Calculated properties

* cubic BeO (#223): r2SCAN volume 8.3 Å³ per atom; vs experiment: BeO (P63mc): volume = 6.90 Å³/atom (diffraction)
* orthorhombic Ca₂In (#62): r2SCAN volume 32.1 Å³ per atom; vs experiment: volume = 32.53 Å³/atom (diffraction)
* monoclinic LiZr₅P₆ (#12): r2SCAN volume 18.5 Å³ per atom
* hexagonal Zr₅FeBi₃ (#189): r2SCAN volume 22.0 Å³ per atom
* orthorhombic CH₁₀AlFN₂O₆P₂ (#63): r²SCAN+rVV10 volume 9.3 Å³ per atom; vs experiment: volume = 9.48 Å³/atom (153 K, diffraction)
* orthorhombic AgSCl₅ (#74): r²SCAN+rVV10 volume 27.4 Å³ per atom
* RbK2TiCl6 (P1): r²SCAN+U+rVV10 volume 30.7 Å³ per atom
* orthorhombic LaPd₈Bi₂ (#71): r2SCAN volume 18.9 Å³ per atom
* monoclinic RhPt₂Bi₄ (#12): r2SCAN volume 24.2 Å³ per atom
* monoclinic Sc₄Ni₂Sn₅ (#10): r2SCAN volume 20.6 Å³ per atom
* cubic Ba₂Sr₆RhPd (#225): r2SCAN volume 45.6 Å³ per atom
* tetragonal Ti₆FeCo (#139): r2SCAN volume 15.2 Å³ per atom
* triclinic C₁₄H₂₄Cl₂N₄O₁₀ (#2): r²SCAN+rVV10 volume 9.0 Å³ per atom
* orthorhombic Hf₂RhIr (#59): r2SCAN volume 17.3 Å³ per atom
* monoclinic Sr₂La₂CuMnO₈ (#12): r²SCAN+U volume 13.2 Å³ per atom
* tetragonal CaAu₄Al₈Si (#99): r2SCAN volume 18.5 Å³ per atom
* cubic Ba₄Sb₆O₁₉ (#197): r2SCAN volume 15.1 Å³ per atom
* orthorhombic La₂Co₂Rh₃B₄ (#69): r2SCAN volume 13.3 Å³ per atom
* tetragonal Ru₂TiSn (#123): r2SCAN volume 15.3 Å³ per atom
* trigonal Ag₂(PF₆)F₂ (#164): r2SCAN volume 13.9 Å³ per atom
* orthorhombic K₅TcO₄F₂ (#38): r2SCAN volume 19.5 Å³ per atom
* hexagonal Cr₄CP₂ (#189): r2SCAN volume 11.8 Å³ per atom
* LaAs5 (P21/m): r2SCAN volume 24.4 Å³ per atom
* orthorhombic V₆CrAl (#38): r2SCAN volume 13.2 Å³ per atom
* monoclinic Mg₇Si₈O₂₂(O₂) (#12): r2SCAN volume 11.6 Å³ per atom
* monoclinic ordered Ba₁.₅Ca₀.₅LaTe₃ (#12): r²SCAN+rVV10 volume 37.5 Å³ per atom
* monoclinic Ni₂Zn₂Ga (#12): r2SCAN volume 12.2 Å³ per atom
* tetragonal Ti₆MoCu (#139): r2SCAN volume 16.2 Å³ per atom
* monoclinic Ag₂GeF₇ (#15): r2SCAN volume 16.1 Å³ per atom
* tetragonal ordered LaMg₀.₅Zn₁.₅Cu₂ (#115): r2SCAN volume 18.9 Å³ per atom
* YBiFe6(BO3)8 (P2): r²SCAN+U volume 10.1 Å³ per atom
* orthorhombic FrCuPuSe₃ (#63): r²SCAN+rVV10 volume 29.5 Å³ per atom